Q: What does HSE06 give for ZnRh2Mg (Fm-3m)?
A: The calculated energy gap is 0.00 eV.

Task: estimate the PET-MAD-S 1.6 (machine-learned potential) result for Au2RhSc (P4/mmm) (uniaxial strain ε = +1.5% along [110]).
Answer: lowest ω_opt(Γ) (< 0 if imaginary) 91.00 cm-1

Task: estimate the PBEsol result for Pt2NiBa2 (P-3m1).
Answer: K0 26 GPa

Task: estimate the AM05 result for In2ZnSc (P4/mmm).
Answer: mean density of states in a window of roughly ±0.2 eV centred on EF 0.329 states/eV per atom and ⟨vF⟩ 7.727 10⁵ m/s

Task: estimate the r²SCAN result for Al3Ir3TiHf2Mg3 (Imm2).
Answer: static dielectric constant κ 34.5

Q: What does HSE06 give for AuAgI2 (P6_3/mmc) (at the lattice parameters of KAuI2)?
A: The calculated energy gap is 2.23 eV.

Task: estimate the HISS result for Li3Tl (Fm-3m) (+1% biaxial strain in the (111) plane, other dimensions held).
Answer: mean density of states in a window of roughly ±0.2 eV centred on EF 0.341 states/eV per atom, ⟨vF⟩ 9.820 10⁵ m/s, strain energy 0.715 meV/atom and direction-averaged in-plane stress σip (positive for tension) 0.632 GPa

Q: What does HSE06+D3(BJ) give for Sn2TiHfS4Se4 (P1)?
A: The ΔH_mix relative to TiSnS2Se2 (Cm) and HfSnS2Se2 (Cm) is 2.644 meV/atom.

Q: What does HISS give for CdB2ZrS3O3 (P1)?
A: The calculated energy gap is 3.85 eV.

Task: estimate the PBEsol result for CdZnRuTi3 (I4/mmm).
Answer: volumetric mass density 7.432 g/cm³, average nearest-neighbor distance 2.706 Å, cell length a 4.348 Å, c-axis length 19.97 Å, mean Zn–neighbor distance (8 nearest neighbors) 2.796 Å and mean Cd–neighbor distance (8 nearest neighbors) 2.796 Å

In experiments on SnS (Pnma), the smallest direct gap is 1.5 eV (orthorhombic alpha).
Q: What does r2SCAN+rVV10 give for herzenbergite (tin(II) sulfide)?
A: The calculated minimum direct band gap is 1.222 eV.

Task: estimate the r²SCAN result for Sn2Ca2SiP (P4mm) (at the lattice parameters of Ca2Sn2AsP).
Answer: average nearest-neighbor distance 2.628 Å and average Si-site bond length (first coordination sphere) 2.480 Å